DFT results

With PBEsol, we obtain for K2S3 (potassium trisulfide) (Cmc21) ((001) in-plane biaxial strain of +3%) a cell volume per atom of 27.2 Å^3/atom. When unstrained K2S3 (Cmc21) is measured, the volume is 27.08 Å³/atom (diffraction).

With r2SCAN, we obtain for In6ClBr5 (C2/m) (remark: doubtful) a harmonic mean of the directional hole effective masses of 0.276 m0.

Calculations on a sheet of WMoO6 (+0.8% biaxial strain in its plane) with PET-OMat-S (machine-learned potential) yield a strain-induced change in total energy of 1.675 meV atom⁻¹ and a mean in-plane stress (σ_xx + σ_yy)/2 (negative in compression) of 1.827 N/m.

With PBE0@PBE, we obtain for Mg2GeSiN4 (P21) ((010) in-plane biaxial strain of -0.5%) a computed E_g^dir of 5.746 eV.

Calculations on Hf3Nb2Al3 (P63/mcm) (using the Ti3Nb2Al3 cell parameters) with PBE yield a near-Fermi-level density of states (DOS, window half-width ≈ 0.4 eV) of 0.671 states/eV per atom.

With LDA, we obtain for Al2NP (R3m) a cell volume per atom of 14.6 Å^3/atom.

With PET-OMAD-S (machine-learned potential), we obtain for Ca3P2As4I4 (P3m1) (remark: doubtful: it relaxed to a cell whose proportions differ from the given one's by over 8%) a formation energy per atom of -0.30 eV per atom.

Calculations on FeB-type YNi (Pnma) with r2SCAN+rVV10 yield a computed E_g of 0.00 eV.